{"formula": "chalcopyrite AlCuTe2", "case": "uniaxial strain ∥ [100]: -1.6%", "xc": "HSE12s", "calculated minimum direct band gap [eV]": 2.365, "experiment": "unstrained AlCuTe2 (I-42d): band gap = 2.18 eV (single crystal, 80 K, absorption edge from transmission and reflection)"}
{"formula": "Sc4N2Te3", "sg": "Pnma", "xc": "r2SCANh", "calculated minimum direct band gap [eV]": 1.894}
{"formula": "He", "sg": "Fm-3m", "case": "at p = 4 GPa", "xc": "LDA", "calculated minimum direct band gap [eV]": 18.42}
{"formula": "K2RbCsCl4", "sg": "P2/m", "xc": "PBEsol", "calculated minimum direct band gap [eV]": 4.889}
{"formula": "NOCl", "sg": "Pnma", "case": "at p = 4 GPa", "xc": "r2SCANh", "calculated minimum direct band gap [eV]": 2.671}
{"formula": "ScAuSe2", "sg": "P3m1", "case": "keeping the AgScSe2 lattice", "xc": "DD-RSH-CAM", "calculated minimum direct band gap [eV]": 1.624}
{"formula": "C8H4Sb2", "sg": "P21/c", "xc": "rVV10", "calculated minimum direct band gap [eV]": 0.654}
{"formula": "HgNa2Br4", "sg": "Cmmm", "xc": "PBEsol", "calculated minimum direct band gap [eV]": 1.894}
{"formula": "Y2C3N6", "sg": "C2/m", "case": "+2% uniaxial deformation along [010], cell otherwise fixed", "xc": "HSE06", "calculated minimum direct band gap [eV]": 3.829, "E_strain [meV atom⁻¹]": 1.806, "axial stress under uniaxial loading (tensile positive) [GPa]": 2.545}
{"formula": "K3TeO3F3", "sg": "R3", "case": "under biaxial strain of +3% in the (0001) plane", "xc": "mTASK", "calculated minimum direct band gap [eV]": 5.028}
{"formula": "normal spinel Al2MgO4", "case": "(110) plane strained biaxially by -1.5%, remaining dimensions unchanged", "xc": "r2SCAN", "calculated minimum direct band gap [eV]": 6.473}
{"formula": "C10H18Br2N4S2Sn", "sg": "P-1", "case": "at p = 2 GPa", "xc": "HSE06+D3(BJ)", "calculated minimum direct band gap [eV]": 4.569}
{"formula": "HgPdCs2Br6", "sg": "I4/mmm", "case": "uniaxial strain ∥ [100]: -2%", "xc": "GW (G0W0 from PBEsol)", "calculated minimum direct band gap [eV]": 2.223}
{"formula": "NbI5", "sg": "P-1", "case": "at p = 6 GPa", "xc": "rev-vdW-DF2", "calculated minimum direct band gap [eV]": 0.261}
{"formula": "ZnBe2BaB2O6F2", "sg": "P-3", "case": "at p = 2 GPa", "xc": "vdW-DF2", "calculated minimum direct band gap [eV]": 5.647}
{"formula": "InCd2NaSe4", "sg": "I-42m", "xc": "HSE12s", "calculated minimum direct band gap [eV]": 2.015}
{"formula": "Te2I", "sg": "C2/m", "case": "[001], [010] shear strain component = +6.75%", "xc": "GLLB-SC", "calculated minimum direct band gap [eV]": 1.232}
{"formula": "CaB2Se4", "sg": "Cccm", "case": "keeping the CaB2S4 lattice", "xc": "HSE06", "calculated minimum direct band gap [eV]": 2.003, "directional harmonic mean hole mass ⟨1/mh*⟩⁻¹ [m_0]": 0.419}
{"formula": "Zn4Te3S", "sg": "Amm2", "xc": "HSE06", "calculated minimum direct band gap [eV]": 1.571}
{"formula": "Zr2SrBaAs4O16", "sg": "C2/m", "case": "[010], [001] shear strain component = +1.2%", "xc": "HSE06", "calculated minimum direct band gap [eV]": 5.519}
{"formula": "chloranil (C6Cl4O2)", "case": "at p = 4.5 GPa", "xc": "r2SCAN+rVV10", "calculated minimum direct band gap [eV]": 1.299}
{"formula": "NbLuO4", "sg": "I41/amd", "xc": "HSE06", "calculated minimum direct band gap [eV]": 5.758, "median energy of optical excitations [eV]": 10.39}
{"formula": "AuNaO2", "sg": "Cmcm", "case": "uniaxial strain ∥ [010]: +2%", "xc": "HSE06@PBE", "calculated minimum direct band gap [eV]": 3.438}
{"formula": "Ga2SeS", "sg": "R3m", "xc": "HSE06@PBE", "calculated minimum direct band gap [eV]": 2.067}